Simulation summary

As measured, GeSe (Pnma) has a volume of 22.91 Å³/atom (diffraction). rock-salt GeSe (space group Fm-3m) was studied in SG4, where its V/N equals 21.1 A^3/atom.

Si4As7N (space group R3) was studied in vdW-DF-cx (remark: doubtful: it includes the strain energy of another functional's geometry), where its E_f equals 0.07 eV atom⁻¹.

Within PBEsol, La2ZnSi (space group Pmc21) (remark: doubtful) is found to have an electron-phonon resistivity at 300 K of 172.8 micro-ohm cm.

Cd5S3SeTe (space group R3m) was studied in HSE06, where its theoretical direct band gap equals 0.691 eV and its directionally averaged hole effective mass (harmonic mean) equals 0.326 m0.

Ca3SeTe2 (space group Immm) was studied in LDA, where its E_f equals -1.83 eV atom⁻¹.

Zr4V4Al3Ga intermetallic (space group Amm2) was studied in PBEsol (remark: without LO-TO splitting), where its highest phonon wavenumber at q = 0 (without LO–TO splitting) equals 366 cm-1.

Within GAM, HfTi2Sn intermetallic (space group Pmmm) is found to have an E_f of -0.24 eV atom⁻¹.

Within PBEsol, calcium aluminum nitride (Ca3AlN3) (space group P4/mmm) (uniaxial strain ∥ [001]: +1%) is found to have a lowest optical phonon frequency at Γ (imaginary shown as negative) of 117.1 cm-1.

La2SeSPo (space group Cm) was studied in PBEsol, where its largest normal-mode wavenumber at the simulation cell's Brillouin-zone center equals 238.1 cm-1 and its mixing energy relative to La2S2Po and La2Se2Po in the P-3m1 structure equals 14.33 meV per atom.

rubidium iridium sulfide (RbIrS2) (space group P-3m1) was studied in AM05, where its theoretical direct band gap equals 1.405 eV.

barium lanthanum oxide (BaLa2O2) (space group I4/mmm) (keeping the BaY2O2 lattice) was studied in PBEsol (remark: without LO-TO splitting), where its highest phonon wavenumber at q = 0 (without LO–TO splitting) equals 443 cm-1.

Within PBEsol, Rb2K2SeS (space group Pmn21) (under biaxial strain of -1% in the (010) plane) is found to have an ε(0) of 8.7.

Within HSE06, AgSeO4 (space group P-1) (remark: doubtful: it relaxed to a cell whose proportions differ from the given one's by over 8%; without LO-TO splitting) is found to have a highest phonon wavenumber at q = 0 (without LO–TO splitting) of 966 cm-1.

HfV2Rh9 intermetallic (space group P-3m1) (+1.6% equibiaxial strain in (0001), other strain components zero) was studied in r²SCAN+SOC, where its D(E) averaged from about 0.4 eV below to about 0.4 eV above EF equals 0.724 states/eV per atom.

In the lab, Ta0.5V0.5 (alloy, Im-3m) shows an electron–phonon coupling constant of 0.558 (by McMillan's formula, McMillan formula). TaV intermetallic (space group Pm-3m) (1/1 superlattice) was studied in PBEsol, where its electron-phonon mass enhancement parameter λ equals 1.144 and its mean free path le of conduction electrons at 300 K equals 2.346 nm.

titanium molybdenum antimonide (TiMo5Sb2) (space group P-4m2) (keeping the TiV5Sb2 lattice) was studied in r²SCAN+SOC, where its D(E) averaged from about 0.2 eV below to about 0.2 eV above EF equals 0.480 states/eV per atom.